SevenNet-l3i5 (machine-learned potential) run on Co₆PtNi (space group P-6m2, hexagonal), -1.6% uniaxial deformation along [0001] finished: volume = 11 Å³/atom
PBEsol run on TaMn₃Zn₄ (space group Cmmm, orthorhombic), (100) biaxial strain, ε = -1.5% finished: volume = 13 Å³/atom
PBEsol+D3 run on w-AlN, -1.6% uniaxial deformation along [0001] finished: volume = 10 Å³/atom [expt.: unstrained AlN (P63mc): volume 10.43 Å³/atom (diffraction)]
PBE run on BN (space group F-43m), -1% biaxial strain in the (001) plane finished: volume = 6 Å³/atom [expt.: unstrained BN (F-43m): volume 5.91 Å³/atom (diffraction)]
SevenNet-0 (machine-learned potential) run on AgBr (space group F-43m, cubic), (001) biaxial strain, ε = +1% finished: volume = 32 Å³/atom [expt.: unstrained AgBr (Fm-3m): volume 24.04 Å³/atom (diffraction)]
PET-OMat-S (machine-learned potential) run on Fe7Ni (space group C2/m) finished: volume = 11 Å³/atom
revPBE run on PdPt₂ (space group P-3m1, trigonal) finished: volume = 16 Å³/atom
r²SCAN run on L12 Ni₃Si finished: volume = 10 Å³/atom
PET-OMat-S (machine-learned potential) run on Pb3S2Se (space group I4/mmm), -1% biaxial strain in the (001) plane finished: volume = 28 Å³/atom
PBEsol run on In6P3As2Sb (space group P3m1), -0.5% biaxial strain in the (0001) plane finished: volume = 28 Å³/atom
PBE run on TiPdAlAs (space group Pmn2₁, orthorhombic), +1.6% uniaxial deformation along [010] finished: volume = 17 Å³/atom
TPSS run on VTaC₂ (space group R-3m, rhombohedral) finished: volume = 10 Å³/atom
PBE run on AlAg (space group C2/m, monoclinic) finished: volume = 17 Å³/atom [expt.: AlAg (R-3m): volume 17.18 Å³/atom (diffraction)]
r²SCAN run on W₂CO (space group Cc, monoclinic), under 2 GPa finished: volume = 11 Å³/atom
PBEsol run on wurtzite AlSb (space group P63mc) finished: volume = 29 Å³/atom [expt.: AlSb (F-43m): volume 28.86 Å³/atom (diffraction)]
PBEsol run on Pb₂SnTiO₆ (space group P4/mmm, tetragonal), under 3 GPa finished: volume = 13 Å³/atom
SevenNet-l3i5 (machine-learned potential) run on Ga₄PAs₂Sb (space group R3m, rhombohedral) finished: volume = 24 Å³/atom
PBE run on InAlO₃ (space group R32, rhombohedral), ordered, space group R32, 88% unlike pairs finished: volume = 11 Å³/atom
PET-MAD-S 1.6 (machine-learned potential) run on KNa2SbBr6 (space group P4/m) finished: volume = 36 Å³/atom
SevenNet-0 (machine-learned potential) run on BaSrIrO₄ (space group I4mm, tetragonal), (001) biaxial strain, ε = -1% finished: volume = 15 Å³/atom
LDA run on KCdWNbO₆ (space group F-43m, cubic) finished: volume = 12 Å³/atom
vdW-DF run on WRe₃O₁₂ (space group Pmm2, orthorhombic) finished: volume = 14 Å³/atom
r²SCAN run on ZnSnN₂ (space group Pca2₁, orthorhombic) finished: volume = 14 Å³/atom
rev-vdW-DF2 run on SnPd₄Te₅Se₅ (space group P3m1, trigonal) finished: volume = 23 Å³/atom
PET-OMat-S (machine-learned potential) run on BaMnSb₂ (space group I4/mmm, tetragonal), (001) biaxial strain, ε = +0.5% finished: volume = 31 Å³/atom [expt.: unstrained BaMnSb2 (I4/mmm): volume 31.22 Å³/atom (diffraction)]
rev-vdW-DF2 run on Ge₂BiSbTe₅ (space group R3m, rhombohedral), under 1.5 GPa finished: volume = 30 Å³/atom
GFN1-xTB (tight binding) run on β-Ti finished: volume = 18 Å³/atom [expt.: volume 17.68 Å³/atom (298 K, diffraction)]
PBEsol run on HgIn₂S₄ thiospinel finished: volume = 23 Å³/atom [expt.: volume 22.57 Å³/atom (diffraction)]
r²SCAN run on L12 Pt3Sn (space group Pm-3m) finished: volume = 16 Å³/atom [expt.: volume 16.00 Å³/atom (diffraction)]
PET-OMat-S (machine-learned potential) run on Hf₃GeO₈ (space group Cmmm, orthorhombic), under 9 GPa finished: volume = 10 Å³/atom
PET-MAD-S 1.6 (machine-learned potential) run on CuRu₂P₂I₂ (space group F-43m, cubic), +1% uniaxial deformation along [111] finished: volume = 22 Å³/atom
MACE-MPA-0 (machine-learned potential) run on Sn₃Si₅ (space group R3m, rhombohedral), (0001) biaxial strain, ε = +2.4% finished: volume = 26 Å³/atom